Simulation summary

ωB97M-V//PBE0-D3(BJ) run on gas-phase reaction Ru(dmbd)(CO)3 → Ru(dmbd)(CO)2 + CO, dmbd: 2,3-dimethylbutadiene (remark: this method missed its lab check) finished: reaction enthalpy at 298 K = 163.2 kJ/mol
ωB97M-V//ωB97X-D3(BJ) run on gas-phase dissociation VCl3(NHMe)⁻ → VCl3 + NHMe⁻ (remark: not checked against measurements) finished: dissociation energy at 0 K = 5.47 eV
harmonic transition-state theory on RPBE//rev-vdW-DF2 run on NbF₂(a) + H(a) → NbF(a) + HF(a) on NbSi₂(101̄2) (Si-terminated) (remark: the surface itself rearranges; the saddle is only one stage's, and another may be higher; DFT didn't follow the whole path; the saddle is mainly another motion than the bond's breaking) finished: log10 of the forward rate constant in s⁻¹ (200 °C, per site at unit coverages) = 0.5, log10 of the forward rate constant in s⁻¹ (300 °C, per site at unit coverages) = 2.8, log10 of the forward rate constant in s⁻¹ (400 °C, per site at unit coverages) = 4.4
LAK on r²SCAN geometries run on amorphous InGaO_x (In/Ga = 1/1), In atom (bonded to 6 O at 2.10 to 2.47 Å), defect-free, melt-quenched sample 1 (remark: such values missed their lab check, which had only other elements; a learned potential made the glass; the sign means little, as η is near 1) finished: quadrupole coupling C_Q of ¹¹⁵In = 147 MHz
PBE0-D3(BJ) run on gaseous Y(iPr-fmd)3, iPr-fmd: N,N'-diisopropylformamidinato finished: Y-N distance (centre to ligand) = 2.355 Å, intrinsic atomic orbital charge on the central Y = 1.30 e, Bader charge on the central Y = 2.24 e
DD-RSH-CAM run on zinc-blende BN, cobalt at the boron position (Co_B) (remark: this method missed its lab check on levels) finished: emission width at 300 K (electron capture at charge 0) = 0.59 eV
r2SCAN run on amorphous GaZnO_x (Ga/Zn = 5/1), O atom (neighbours Ga at 1.89 Å (which has 4 O), Ga at 1.94 Å (4 O), Zn at 2.01 Å (4 O); 2.6 Å from the defect) at an O vacancy holding one H (charge 0; as H on metal; the missing O was bonded to 3 Ga; nearest metals Ga at 1.6 Å, Ga at 1.7 Å, Ga at 1.9 Å, Zn at 3.2 Å and Ga at 3.3 Å) (remark: not checked against measurements; a learned potential made the glass; this form is never the stable one in HSE06) finished: isotropic ¹⁷O hyperfine coupling = -195 MHz, principal ¹⁷O hyperfine value (smallest in size) = -177 MHz, principal ¹⁷O hyperfine value (middle in size) = -178 MHz, principal ¹⁷O hyperfine value (largest in size) = -228 MHz
r²SCAN+rVV10//rev-vdW-DF2 run on CH₃CHCH₂_ads → CH₃CHCH_ads + H_ads on silicon-terminated tetragonal WSi₂(112) (remark: the same calculation in rev-vdW-DF2 missed its lab check) finished: activation barrier from the adsorbed reactant = 1.22 eV, energy of the transition state relative to the gas-phase reactant = -0.32 eV
r2SCAN run on ScGe (Cmcm), axes c < a < b finished: lattice constant a = 4.013 Å, lattice constant b = 10.084 Å, lattice constant c = 3.768 Å [lab value: a = 4.007, b = 10.06, c = 3.762 Å (powder, diffraction, on the paper's own axes)]
r²SCAN + T-matrix and Boltzmann transport run on rock-salt MgO, gold at the magnesium position (Au_Mg), defect density 1e20 cm-3, +1 charge state, 2 unpaired spins, 300 K, BTE-RTA, electron-phonon scattering not included (remark: this method missed its lab check on dopants that give free carriers; the defect's scattering is probably a little low; leaves out scattering by the defect's spin or reorientation) finished: phonon frequency (below which 50% of the heat is carried) = 7.2 THz, phonon mean free path (below which 50% of the heat is carried) = 20 nm
r²SCAN ΔSCF run on amorphous In-Ga-Zn oxide (In:Ga:Zn = 3:2:1), In atom (neighbours O at 2.16, 2.18, 2.19 and 2.25 Å; H at 1.78 Å; nearest metal Ga at 2.93 Å; 1.78 Å from the defect) at an O vacancy holding two H (charge 0; as two H on metals; the missing O was bonded to 2 In and 1 Zn; nearest metals In at 2.0 Å, Zn at 2.3 Å, In at 2.4 Å, Ga at 2.8 Å and Ga at 3.4 Å) (remark: not checked against measurements; a learned potential made the glass) finished: core-level In 3d binding-energy shift (relative to its element's mean in the defect-free film) = 0.63 eV
r2SCAN run on amorphous 4:2:3 indium-gallium-zinc oxide, 11 O atoms (those within 4 Å of the defect) at interstitial H (charge -1; as H on metal; nearest metals In at 1.7 Å, In at 2.4 Å, In at 3.1 Å, Zn at 3.3 Å and Zn at 3.6 Å) (remark: not checked against measurements; a learned potential made the glass; usually not the lowest form at this charge; without the cell's charged background, about 0.2 eV higher per unit of positive charge) finished: mean initial-state O 1s binding-energy shift (relative to the same atoms without the defect) = -0.17 eV